Calculated properties

At the PBEsol level, the (113) surface of ScW3B4 (space group Amm2) shows a surface energy of 3.3 J/m2.
At the r2SCAN level, an orthorhombic Nb₃B₄(112) slab (space group Immm, No. 71) shows a surface energy of 2.8 J/m2.
At the HSE06 level, Tl4TiO4 (space group I-4) shows a computed band gap of 2.5 eV.
According to r2SCAN+rVV10, monoclinic BN₂S₂OF₇ (space group P2₁/m, No. 11) has a depth of the self-trapped hole's level of 3.17 eV and a hole self-trapping energy of 1.34 eV.
According to r2SCAN, Ni2Pd4Cu3In3 (space group I4/mmm) has a shear modulus of 51 GPa and a Young's modulus of 138 GPa.
At the r2SCAN level, orthorhombic TaAsO₄ (space group Pmna, No. 53) shows a net magnetic moment of 0.0 μB/atom.
At the r2SCAN level, hexagonal Zr₄AgC₂ (space group P6₃/mmc, No. 194) shows a density of 6.77 g/cm³, a cohesive energy of 6.43 eV/atom and a states at Fermi level of 0.514 per eV per atom.
When PbBiO2Cl (Cmcm) is measured, the optical gap is 2.45 eV (at an unstated temperature, by diffuse reflectance, on a powder). At the r2SCAN level, perite PbBiO₂Cl shows a computed band gap of 2.6 eV.
At the GW (G₀W₀@r2SCAN) level, hexagonal LiNbSeS (space group P6₃mc, No. 186) (start: r²SCAN) shows a computed band gap of 1.1 eV.
At the r2SCAN+rVV10 level, orthorhombic Cs₂PdAu₂ (space group Immm, No. 71) shows a formation energy of -0.2 eV/atom.
According to HSE06, as a correction to r2SCAN+rVV10, an orthorhombic AlSi₇C₇N(010) slab (space group Pmn2₁, No. 31) (remark: from the mean of two faces 0.3 eV apart; about 0.3 eV less on a face of like energy) has an ionisation energy by HSE06 of 6.03 eV and an electron affinity by HSE06 of 2.75 eV.
At the HSE06 level, tetragonal BaAgCuSiSe₄ (space group I4̄, No. 82) shows a computed least direct gap of 2.09 eV and a computed band gap with spin-orbit coupling of 1.58 eV.
At the r2SCAN+U level, a neutral O vacancy in CoHf4(AsO4)6 (space group R-3) (O-rich) shows a formation energy of 2.6 eV.
According to LDA against the same mixture relaxed again, Y6Ni23 (space group Fm-3m) (compare: mixture) has an energy in LDA above the mixture of its competing phases of 51 meV per atom.
At the r2SCAN+rVV10 level, orthorhombic Sb₂SeS₂ (space group Pnma, No. 62) shows a shear modulus of 15.2 GPa and a Young's modulus of 38.8 GPa.
According to r2SCAN+rVV10, triclinic GdAg₁₄Cd₆GaSn₆Te₁₄Se₁₄ (space group P1, No. 1) has a bulk modulus of 43 GPa.